Computed values

RPA@r²SCAN gives La2SiBr2 (space group P-3m1) (remark: doubtful: it includes the strain energy of another functional's geometry) an enthalpy of formation of -1.60 eV atom⁻¹.
SevenNet-0 (machine-learned potential) gives Ti6Co4Si3Ge3 (space group Amm2) a bulk modulus B of 155 GPa.
MVS predicts that Ni₃Sb₄ (space group C2/m, No. 12) has a D(E) averaged from about 0.2 eV below to about 0.2 eV above E_F of 0.479 states/eV per atom.
In the lab, InAgSe2 (I-42d) shows a volume of 27.27 Å³/atom (diffraction). r2SCAN predicts that InAgSe₂ (space group Fd3̄m, No. 227) has a volume per atom of 22.5 Å³/atom.
PBEsol gives RaCrS2 (space group P4/nmm) (+1.5% biaxial strain in the (001) plane) a magnetic moment per atom of 1.00 Bohr magnetons per atom.
r²SCAN+rVV10 gives Re₂HfS₃Se₂Te (space group Cm, No. 8) (ε_biax = -2.4% in the (001) plane) a volume per atom of 20.1 Å³/atom.
PBEsol+SOC gives InMoMg₂O₆ (space group R3, No. 146) (ε_biax = +2% in the (0001) plane) a magnetic moment per atom of 0.10 Bohr magnetons per atom.
PBE0 predicts that MoW₃O₁₂ (space group I4mm, No. 107) (ε_biax = +2% in the (110) plane) has a calculated band gap of 2.13 eV.
r2SCAN gives Ga₅MgPt₄ (space group Cm, No. 8) a volume per atom of 16.5 Å³/atom.
r2SCAN gives PbTm₃Si (space group Pm3̄m, No. 221) a magnetic moment per atom of 0.98 Bohr magnetons per atom.
r²SCAN-L gives Al₈Pt₃NiRu₄ (space group I4/mmm, No. 139) a D(E) averaged from about 0.4 eV below to about 0.4 eV above E_F of 0.215 states/eV per atom.
N12 gives SiSe₂ (space group Ibam, No. 72) (+1.5% [100] uniaxial strain, lateral dimensions fixed) a harmonic mean of the directional hole effective masses of 1.667 mₑ.
PET-OMAD-S (machine-learned potential) gives ZnPbMg₂Te₄ (space group Cm, No. 8) an enthalpy of formation of -0.51 eV atom⁻¹.
HSEsol gives Hf2ZrSn2Te10 (space group P-3m1) a calculated band gap of 0.00 eV.
MS0 gives Al₄Cu₂Rh (space group Cmmm, No. 65) a volume per atom of 14.1 Å³/atom.
PET-OMat-S (machine-learned potential) gives Pd₂Ge₃Si (space group Aem2, No. 39) (remark: without LO-TO splitting) an ω_max(Γ) of 295 cm-1.